Simulation summary

crystal, symmetry, system, functional, cell volume per atom [Å3/atom], experiment
SiO(NO3)2, Fmmm, -, r²SCAN+rVV10, 15, -
Sc2Ir2B, P4/mbm, -, r2SCAN meta-GGA, 15, -
Mn2MoF7, C2, -, r²SCAN+U, 14, -
CsAg2Fe3F12, P1, -, r2SCAN meta-GGA, 16, -
Ba1 Co2 Ge1 O6, No. 2, spin polarization neglected, r²SCAN+U, 13, -
Al3 Fe2 Ru1, No. 123, spin polarization neglected, r2SCAN meta-GGA, 12, -
Ga1 O6 Sb1 Ti1, No. 60, -, r²SCAN+rVV10, 10, -
Au1 Cr1 F3, No. 12, -, r²SCAN+U, 17, -
YCu3Sb3, P63/mmc, -, r²SCAN+rVV10, 22, -
N5 Sc1 Zr3, No. 63, spin polarization neglected, r2SCAN meta-GGA, 12, -
In2 O4 Sn1, No. 61, -, r²SCAN+rVV10, 15, -
Cr1 F3, No. 167, -, r²SCAN+U, 12, -
Cr2Mo2Te5, P-1, -, r²SCAN+rVV10, 25, -
Ba2 Mn5 N5, No. 87, -, r2SCAN meta-GGA, 15, -
Bi-V, -, spin polarization neglected, r²SCAN+rVV10, 31, Bi (R-3m): volume = 35.39 Å³/atom (diffraction)
As1 Fe1 Li1 O4, No. 82, -, r²SCAN+U, 13, -